First-principles data

rock-salt ZrC, +2% strain applied along the [111] axis by SG4 => minimum optical phonon frequency ω_min at the Γ point (imaginary modes negative) 430.9 cm⁻¹
InAl2PAs2 (Imm2), at 1 GPa by TASK => computed electronic band gap 2.5 eV
Ni6Cu2C (Fm-3m) by HSEsol => DOS within ~0.2 eV of E_F 0.313 states/eV per atom
LiFe₂IO₆ (R3, #146), in the LiNi₂IO₆ lattice by LDA => magnetic moment per atom 0.0 μB per atom
RbK₂NaI₄ (P2/m, #10) by HSE12s => computed electronic band gap 4.7 eV
Sn₂Ge₂PAs₃ (C2, #5) by PET-OMAD-S (machine-learned potential) => E_f 0.1 eV per atom
ZnCrF₆ (R-3, #148) by HSE06 (remark: without LO-TO splitting) => highest-frequency Γ mode without LO–TO splitting 670 cm⁻¹
3R-CuInO₂, -0.75% strain applied along the [11-20] axis by HSE06 => unit cell dimension c 17.37 angstrom, crystallographic density D_x 6.392 g/cm^3, mean nearest-neighbour (NN) spacing 1.923 angstrom, minimum distance from Cu to its nearest neighbors 1.839 angstrom, d_max from Cu to its first coordination shell 1.839 angstrom, strain averaged over the two transverse directions 0.193 % [measured: unstrained CuInO2 (R-3m): a = 3.292, c = 17.388 Å (diffraction)]
BaBi (P-6m2) by SG4 => minimum optical phonon frequency ω_min at the Γ point (imaginary modes negative) 55.78 cm⁻¹
InGa₄Al₃Sb₈ (R3m, #160) by PET-OMat-S (machine-learned potential) => VRH shear modulus G 26.65 GPa, Hill-averaged Young's modulus 66.53 GPa, elastic constant C11 83.47 GPa, elastic constant C12 26.49 GPa, elastic constant C13 21.34 GPa, elastic constant C33 91.04 GPa
TiNb₂Cr (P4/mmm, #123) by MACE-MPA-0 (machine-learned potential) (remark: doubtful: the cell is unstable against strain in DFT) => elastic constant C44 1.69 GPa, Hill-averaged Poisson ratio 0.446, longitudinal acoustic velocity (polycrystalline average) 4.898 km s⁻¹, polycrystalline transverse sound velocity 1.536 km s⁻¹, θ_D^el 205.3 K
KNa2VO4 (I-42m), at 7.5 GPa by PET-MAD-S 1.6 (machine-learned potential) => minimum optical phonon frequency ω_min at the Γ point (imaginary modes negative) 147.4 cm⁻¹
Sc₂Cd₂C (R-3m, #166) by PBEsol => product of resistivity and electron mean free path in the ab plane 12.91 10⁻¹⁶ Ω m², c-axis resistivity scaling figure of merit (ρ_0λ) 20.52 10⁻¹⁶ Ω m², Hill-averaged Poisson ratio 0.298, longitudinal acoustic velocity (polycrystalline average) 4.508 km s⁻¹, polycrystalline transverse sound velocity 2.419 km s⁻¹, θ_D^el 304.6 K
FeSnF₆ (R-3, #148) by r2SCAN+rVV10 => DOS within ~0.2 eV of E_F 0.637 states/eV per atom, spin polarisation in the vicinity of the Fermi level -97.77 %, maximum atom-resolved spin moment 3.623 μ_B
W₂S₃Te (P3m1, #156), +1% strain applied along the [11-20] axis by rVV10 => mean atomic volume 20 Å³ per atom
L12 Pd₃Sn (Pm-3m, #221), ε_biax = -0.75% in the (111) plane by HSE06 => E(ε) − E(0) 0.981 meV atom⁻¹, average in-plane stress (tensile positive) -1.497 GPa
BaLa₂Cu (P4mm, #99) by PET-MAD-S 1.6 (machine-learned potential) => incompressibility 25 GPa
Ta₈Hg (I4/mmm, #139) by LDA (VWN) => computed electronic band gap 0.0 eV
NaSrInF₆ (P312, #149), under 5 GPa pressure by HSEsol => computed lowest direct band-gap energy E_dir 7.959 eV
SrPdSiGe₂ (Fmm2, #42) by r2SCAN => computed electronic band gap 0.0 eV
BaSrCa₂O₄ (Cmmm, #65) by HSE06 => max. Γ phonon freq. (computed cell) 497.4 cm⁻¹
Y4O4I3Br (Cm) by DD-r2SCANH+SOC => computed lowest direct band-gap energy E_dir 5.365 eV
LiPbBr₃ (P2₁/m, #11) by GAM (remark: doubtful: it includes the strain energy of another functional's geometry) => E_f -1.2 eV per atom
CsZnGaF₆ (P312, #149) by PBEsol => total (electronic + ionic) dielectric constant 6
TiCrSn₂O₈ (Immm, #71) by SOGGA => E_f -2.1 eV per atom
Ga₈P₅Sb₃ (Pm, #6) by HSE06 => computed electronic band gap 0.6 eV
CaCu4P2 (R-3m) by HSE06 (remark: without LO-TO splitting) => highest-frequency Γ mode without LO–TO splitting 286 cm⁻¹
MgGa₂Te₄ (P-42m, #111) by PBEsol+D3 => E_f -0.4 eV per atom
Ru₂B₃ (P6₃/mmc, #194) by r2SCAN => e-ph resistivity at 300 K (I ∥ ab) 4.366 micro-ohm cm, phonon-induced electrical resistivity in the c direction at 300 K 8.545 micro-ohm cm, dimensionless electron–phonon coupling λ_el-ph 0.132, electron MFP at 300 K 30.48 nm
PdNiAuIn (Pmmm, #47), -3% biaxial strain parallel to (001), zero out-of-plane strain by OFR2 (remark: doubtful) => average Fermi velocity 4.343 10⁵ m/s
Hf2N (I41/amd), on the lattice of Ti2N by PBEsol (remark: without LO-TO splitting) => highest-frequency Γ mode without LO–TO splitting 768 cm⁻¹
Be₄IrIn (F-43m, #216) by r2SCAN (remark: doubtful: the gap is so narrow that the bands may be inverted) => hole effective mass (harmonic mean over directions) 0.195 m_0